DFT results

TaTi3Si4 (space group Pmmm), +1% uniaxial strain along [001]; GGA-PBEsol; calculated band gap 0.0 eV
trigonal InAl3N4 (space group #156); HSEsol; calculated band gap 2.4 eV
cubic calcium fluoride (CaF2) (space group #225); GW (G0W0 from PBE); calculated band gap 10.3 eV [experimental value: band gap 12.5 eV]
orthorhombic WMoO6 (space group #74); BLYP; calculated band gap 0.3 eV
tetragonal lanthanum niobate (LaNbO4) (space group #115), constrained to the YNbO4 lattice; GGA-PBE; calculated band gap 1.3 eV [experimental value: unstrained LaNbO4 (monoclinic fergusonite, C2/c): band gap 4.35 eV (powder, UV-vis diffuse reflectance)]
SnBi (space group Cmce), -1.5% uniaxial strain along [010]; GGA-PBE; calculated band gap 0.0 eV
tetragonal lithium indium oxide (LiInO2) (space group #123); HSE06 hybrid DFT; calculated band gap 0.0 eV [experimental value: LiInO2 (I41/amd): optical gap 4.0 eV (from a Tauc plot, at an unstated temperature, by diffuse reflectance, on a powder)]
trigonal NaInBr4 (space group #156), ε_[11-20] = -0.5%, uniaxial; LDA (VWN) (remark: doubtful: the gap is so narrow that the bands may be crossed or inverted); calculated band gap 0.1 eV
γ-tungsten trioxide, [001] axis strained by +1.6%, remaining dimensions unchanged; HSE06@PBE (remark: doubtful: a control may not isolate what it is meant to, or may not be quite as described); calculated band gap 2.7 eV [experimental value: unstrained WO3 (P21/c): band gap 2.8 eV (approximate)]
rhombohedral Hf2ZrCr2N5 (space group #160); DFT-LDA; calculated band gap 0.0 eV
trigonal InAlN2 (space group #156), (0001) biaxial strain, ε = +0.5%; GGA-PBEsol; calculated band gap 1.0 eV [experimental value: Al0.5In0.5N (alloy, wurtzite, P63mc): optical gap 2.56 eV (film, sputtered on sapphire, degenerate n-type 10^20-10^21 cm-3, Burstein-Moss shifted)]
monoclinic InAl7N8 (space group #6); HSE06@PBE; calculated band gap 4.1 eV
In2SbAsSe3Te3, two-dimensional (2D) nanosheet, constrained to the Ga2SbAsSe3Te3 lattice; GGA-PBEsol; calculated band gap 0.4 eV
hexagonal AlBNAs (space group #187), constrained to the AlBNP lattice; r²SCAN+SOC; calculated band gap 0.7 eV
erniggliite (Tl2As2SnS6); DFT-LDA; calculated band gap 0.9 eV [experimental value: band gap 1.68 eV (powder, diffuse reflectance)]
orthorhombic Pt3Ta2Se8 (space group #55), (001) biaxial strain, ε = -3%; GGA-PBE; calculated band gap 0.5 eV
hexagonal VFeB (space group #189); GGA-PBEsol; calculated band gap 0.0 eV
orthorhombic Mo3ReS8 (space group #44), [100] axis strained by +1.5%, remaining dimensions unchanged; PBE+D3(BJ); calculated band gap 0.0 eV
monoclinic Sc2In3B3N8 (space group #6); HSE06 hybrid DFT; calculated band gap 1.9 eV
KAgBr2 (space group P-3m1), +0.75% biaxial strain in the (0001) plane; GGA-PBE; calculated band gap 2.3 eV
trigonal In3BN4 (space group #156); PBE0; calculated band gap 1.9 eV
rhombohedral FeNiO3 (space group #148), (10-10) biaxial strain, ε = +1%; GGA-PBE; calculated band gap 0.0 eV
orthorhombic GeSi2O6 (space group #21), ε_[100] = +0.5%, uniaxial; r2SCAN meta-GGA; calculated band gap 5.4 eV
trigonal Ga2ScB3P6 (space group #156); PW91; calculated band gap 0.0 eV
hexagonal manganese diboride (MnB2) (space group #191), [11-20], [0001] shear strain component = +2.25%; GGA-PBE (remark: not the ground state); calculated band gap 0.0 eV [experimental value: unstrained MnB2 (P6/mmm): band gap 0 eV (a metal, no gap)]
trigonal Co2NI (space group #156); GGA-PBE; calculated band gap 0.0 eV
SnGeSb2Te5 (space group R3m), -2.4% biaxial strain in the (0001) plane; r²SCAN+rVV10; calculated band gap 0.0 eV
beta-gallium selenide (space group #194), at 1.5 gigapascals; GW (G0W0 from PBE); calculated band gap 1.7 eV [experimental value: GaSe (P63/mmc) at ambient pressure: band gap 2.0 eV]
zinc blende ZnS (space group #216), (111) biaxial strain, ε = +1%; GW (G0W0 from LDA); calculated band gap 3.0 eV [experimental value: unstrained ZnS (sphalerite, F-43m): band gap 3.54 eV (298 K)]
tetragonal In3Ga2As5 (space group #119); GGA-PBE; calculated band gap 0.0 eV
CaCu5-type YCu5; DFT-LDA; calculated band gap 0.0 eV
HgMg2S3 (space group P63mc); PBE0@PBE; calculated band gap 2.7 eV